Simulation summary

With DFT-PBEsol, we obtain for HgTe (F-43m) (+1.5% biaxial strain in the (110) plane, other dimensions held) a strain energy per atom of 4.403 meV per atom and a mean in-plane stress (negative in compression) of 1.327 GPa. Calculations on CdZn4Se4Te (Cm) (on the lattice of MgZn4Se4Te) with r²SCANh+SOC yield a calculated direct band gap of 1.881 eV. With SCAN+rVV10, we obtain for LaOY2Zr (P4/mmm, #123) a calculated electronic band gap of 0.00 eV. With DFT-HSE06, we obtain for As4BeGe2Zn (I-4, #82) (uniaxial [110] strain of -1%) a lattice parameter a of 5.512 Å, a lattice parameter c of 11.11 Å, a crystal density of 5.113 g/cm^3, a mean NN distance of 2.330 Å, a distance from arsenic to the closest atom in its first coordination shell of 2.263 Å and a first-shell As bond distance (max.) of 2.451 Å. With DFT-r2SCAN, we obtain for AsCa2Cs2Sb (P4mm, #99) a static relative permittivity of 10.9. With r²SCAN+rVV10, we obtain for RbInBr3 (Imm2) (remark: doubtful: it includes the strain energy of another functional's geometry) a ΔEf of -1.54 eV/atom. With DFT-PBEsol, we obtain for AlCu4Mg (F-43m, #216) (keeping the MgCu4In lattice) (remark: without LO-TO splitting) a highest optical phonon frequency at Γ of 314 1/cm. With DFT (LDA), we obtain for MgPb4SSe4 (R3m, #160) a cell volume per atom of 32.2 Å³ per atom. Calculations on Cd2Cs4S3Se (Cm, #8) with MACE-MPA-0 (machine-learned potential) yield a speed of sound (shear waves, polycrystal) of 1.231 km s⁻¹ and a Debye temperature from elastic constants of 123.7 K. With DFT-HSE06, we obtain for Bi2OSr4 (I4mm, #107) a calculated direct band gap of 1.606 eV. With DFT-r2SCAN, we obtain for AlInO6SnSr (R3, #146) (-2% biaxial strain parallel to (11-20)) a softest optical mode frequency at q = 0 (negative if unstable) of 110.4 1/cm, an orientationally averaged electronic relative permittivity εr,∞ of 3.226 and a mean long-wavelength refractive index of 1.796. Calculations on CdCu2PbS2Te2 (Fmm2, #42) (at 2 gigapascals) with DFT-PBEsol yield a softest optical mode frequency at q = 0 (negative if unstable) of 42.08 1/cm. With DFT-r2SCAN, we obtain for AlHfIr (F-43m, #216) (remark: without LO-TO splitting) a highest optical phonon frequency at Γ of 248 1/cm. With HSE12s, we obtain for AlCo2Mn (Fm-3m, #225) (-0.8% biaxial strain parallel to (001)) a near-Fermi-level density of states (DOS, window half-width ≈ 0.2 eV) of 0.248 states/eV per atom, a spin polarisation near the Fermi level of -4.75 % and a maximum site-projected spin moment of 4.255 μB. With BLYP, we obtain for sodium yttrium oxide (P63/mmc, #194) a cell volume per atom of 14.8 Å³ per atom. As measured, NaYO2 (C2/c) has a volume of 13.62 Å³/atom (diffraction). With OFR2, we obtain for Mg6AuGa (I4/mmm) a cell volume per atom of 19.5 Å³ per atom. Calculations on CdCsLiS2 (I-4m2, #119) with DFT-PBEsol yield a cell volume per atom of 24.8 Å³ per atom. Calculations on Al3As6PSb4 (R3m, #160) with r²SCAN+D3(BJ) yield a near-Fermi-level density of states (DOS, window half-width ≈ 0.4 eV) of 0.136 states/eV per atom. Calculations on AsCuLa2S5 (Ima2, #46) with DFT-r2SCAN (remark: doubtful) yield a hole effective mass (harmonic mean over directions) of 1.146 m₀. With BEEF-vdW, we obtain for Ni3Sn (P63/mmc, #194) (uniaxial [1-100] strain of +2.4%) a calculated electronic band gap of 0.00 eV. Measurements on unstrained Ni3Sn (P63/mmc) find a band gap of 0 eV (a metal, no gap). Calculations on HfPt (P21/m, #11) with optB86b-vdW yield a near-Fermi-level density of states (DOS, window half-width ≈ 0.2 eV) of 0.464 states/eV per atom and an average vF of 4.148 10⁵ m/s. With DFT-r2SCAN, we obtain for HfPt2Si2 (I4/mmm, #139) (keeping the HfNi2Si2 lattice) (remark: without LO-TO splitting) a highest optical phonon frequency at Γ of 785 1/cm. With DFT-HSE06, we obtain for Cs4S4SeTe (Cm, #8) a lattice parameter a of 11.30 Å, a b-axis length of 7.936 Å, a lattice parameter c of 8.346 Å, a crystal density of 3.844 g/cm^3, a mean NN distance of 2.806 Å and a lattice parameter β (conventional cell) of 91.11 °. With DFT-PBEsol, we obtain for AgGaV (P4/nmm, #129) a ΔEf of -0.14 eV/atom.